First-principles data

WVN2 (P-3m1) was studied in AM05, where its N(E) within ~0.2 eV of EF equals 0.481 states/eV per atom and its ⟨vF⟩ equals 5.037 10⁵ m/s.
GaAlP2 (P-4m2) (+0.75% uniaxial strain along [100]) was studied in PBE, where its cell parameter along the c axis equals 5.483 angstrom, its density equals 3.140 g cm⁻³, its ⟨dNN⟩ equals 2.385 angstrom, its d_min(Ga–first shell) equals 2.389 angstrom and its largest Ga–ligand distance in the first coordination shell equals 2.395 angstrom.
SnPbTe₂ (P4/mmm) (uniaxially strained by -0.75% along [100]) was studied in PET-MAD-S 1.6 (machine-learned potential) (remark: without LO-TO splitting), where its ω_max(Γ) equals 68 cm-1. In experiments on unstrained Pb0.5Sn0.5Te (alloy, cubic rocksalt, Fm-3m), the highest zone-centre phonon is 41.13 cm⁻¹ (300 K, inelastic neutron scattering).
VCdO₃ (Cmmm) was studied in PBEsol, where its lowest optical phonon frequency at Γ (imaginary shown as negative) equals -183.3 cm-1.
Within LDA, WS2 (P63/mmc) (+1.2% biaxial strain in the (0001) plane) is found to have a computed minimum direct energy gap of 1.655 eV. As measured, unstrained WS2 (P63/mmc) has a smallest direct gap of 1.98 eV (300 K, A exciton transition energy, exciton binding not added).
AlGaPSb (Pmm2) was studied in PBE, where its computed Eg equals 0.21 eV.
Within SevenNet-l3i5 (machine-learned potential), SnMoS₂Te₂ (Imm2) is found to have a lowest optical phonon frequency at Γ (imaginary shown as negative) of 29.03 cm-1.
cubic strontium manganite (under 4.5 GPa) was studied in LDA, where its volume per atom equals 10.4 Å³ per atom. In experiments on SrMnO3 (P63/mmc) at ambient pressure, the volume is 11.64 Å³/atom (diffraction).
Within PBEsol, alpha-PbO2-type GeO2 (Pbcn) (remark: doubtful) is found to have an enthalpy of formation of -1.76 eV atom⁻¹. Experiment gives GeO2 (phase not stated) a formation enthalpy of -558 kJ/mol (298 K).
Within PET-MAD-S 1.6 (machine-learned potential), Ta₂F (Fmmm) is found to have a lowest optical phonon frequency at Γ (imaginary shown as negative) of 89.06 cm-1.
Within LDA, cobalt (I4/mmm) (remark: doubtful: the cell is unstable against strain in DFT) is found to have an elastic tensor component C11 of 204.2 GPa, an elastic tensor component C12 of 342.6 GPa, an elastic tensor component C13 of 222.9 GPa, an elastic tensor component C33 of 342.6 GPa and an elastic tensor component C44 of 157.9 GPa.
Within PBEsol, VTiC₂ (R-3m) is found to have a N(E) within ~0.2 eV of EF of 0.419 states/eV per atom and a ⟨vF⟩ of 4.056 10⁵ m/s.